First-principles data

## tantalum mononitride (space group P63/mmc)
LDA results
average volume per atom: 10.4 Å³ per atom
measured: volume = 9.89 Å³/atom (diffraction)